Simulation summary

Formula	Symmetry	Case	expt.	Method	Remark	Result
SrMg4Pd2	P42/mnm	neutral Mg vacancy, 28-atom host supercell	-	HSE06	-	density of states within about 0.4 eV of the Fermi energy 0.376 states/eV per atom
Nb2VRu6Zn3	Immm	-	-	r2SCAN-L	-	density of states within about 0.4 eV of the Fermi energy 0.812 states/eV per atom
Mn2GeI6	-	neutral Mn-on-Ge antisite in a sheet, 36-atom cell	-	r²SCAN	not the ground state	total spin moment per cell 45 Bohr magnetons; maximum site-projected spin moment 4.664 Bohr magnetons
(0001) Ta2Nb5 surface	R-3m	13.3 Å thick layer	-	r2SCAN+SOC	-	density of states within about 0.2 eV of the Fermi energy 1.220 states/eV per atom
Cu5Sb	C2/m	(010) surface, 3.7 Å film	-	HSE06	doubtful	workfunction 4.06 eV
(100) CaAg3In surface	I4mm	10.3 Å thick layer	-	PET-OMAD-S (machine-learned potential)	-	E_surf 0.75 J m⁻²
Bi6Sb6O6AsS11	Cmm2	-	-	PBEsol+D3(BJ)	doubtful	maximum site-projected spin moment 0.009 Bohr magnetons
ordered In0.25Al0.75P0.75As0.25	Cm	neutral antisite P on the Al sublattice (site 3 of 3), 48-atom supercell, referenced to the pure elements	-	r²SCAN	-	formation energy 3.34 eV
PdCo2Ta4Se12	-	neutral Se vacancy (site 6 of 6) in a sheet, 38-atom host supercell	-	TM	-	calculated gap between the highest occupied and lowest unoccupied levels 0.024 eV
Ta3NbC2N2	Pmm2	-	-	HSE06	-	calculated E_g 0.00 eV
(100) K2TiF5 surface	Immm	9.9 Å thick layer	-	PBEsol	-	E_surf 0.46 J m⁻²
HfPd2Ag	P4/mmm	neutral antisite Ag on the Hf sublattice, 32-atom supercell, referenced to the pure elements	-	HSE06	doubtful: it includes the strain energy of another functional's geometry	formation energy 1.49 eV
TiNb2Ni3Cu3Al3	Imm2	-	-	r²SCAN	-	ΔE_f -0.38 eV per atom
CsVCl6	F-43m	Se atom occupying a Cl lattice site, 1-in-24 replacement	-	r²SCAN	doubtful: a label or description may not fit the structure that was computed	average distance from the impurity site to its closest neighbour 2.205 Å
ScPtSn	-	(110) slab, t ≈ 9 Å, outermost Pt atoms replaced with Au	-	LDA	-	density of states within about 0.2 eV of the Fermi energy 0.891 states/eV per atom
TcF2Cl2	Cmmm	neutral Cl vacancy, 30-atom host supercell	-	rev-vdW-DF2	-	density of states within about 0.4 eV of the Fermi energy 0.900 states/eV per atom
Ba7LaBi2Se4	P1	far pair	-	WC	-	density of states within about 0.4 eV of the Fermi energy 0.701 states/eV per atom
beta-Li3TaO4	-	-	smallest direct gap 4.85 eV (diffuse reflectance)	HISS	-	calculated largest gap near E_F 7.189 eV; calculated gap between the highest occupied and lowest unoccupied levels 7.189 eV
CaNiGa2	Cmcm	(110) surface, 3.7 Å film	-	PBEsol	doubtful	density of states within about 0.2 eV of the Fermi energy 0.543 states/eV per atom
Nb4SnC2P	P-6m2	-	-	SevenNet-l3i5 (machine-learned potential)	-	average volume per atom 15.0 A^3/atom
Au5Sn	R32	Pb substituting for Au (next to 9 Au and 3 Sn), 1 in 20	-	PET-MAD-S 1.6 (machine-learned potential)	-	energy of substitution 0.33 eV
(10-11) Au3Cu surface	P63/mmc	10.1 Å thick layer	-	r²SCAN	-	workfunction 4.79 eV
Ca5ZnO6	C2/m	-	-	HSE06	-	ΔE_f -2.70 eV per atom
RbNiInCl6	P312	neutral Rb self-interstitial, 27-atom supercell, referenced to the pure elements	-	MACE-MPA-0 (machine-learned potential)	-	formation energy -1.97 eV